compound & symmetry & case & functional & remark & result & measured \\
\hline
InSbSeTe2 & - & sheet & HSE06 hybrid DFT & - & E$_{vac}$ − E$_{CBM}$ 4.83 eV & - \\
Pb$_{2}$HfTiO$_{6}$ & P4/mmm & at 5 GPa & SevenNet-0 (machine-learned potential) & - & lowest zone-center optical phonon frequency (negative if imaginary) -186.7 cm-1 & - \\
TaNb$_{3}$As$_{2}$Sb$_{2}$ & Cm & - & DFT (PBE) & without LO-TO splitting & ω$_{max}$(Γ) 261 cm-1 & - \\
wurtzite GaP & P6$_{3}$mc & +0.75% biaxial strain in the (0001) plane & DFT (PBE) & without LO-TO splitting & ω$_{max}$(Γ) 352 cm-1 & unstrained GaP (zinc blende, F-43m): highest zone-centre phonon 367.3 cm⁻¹ (300 K, Raman scattering) \\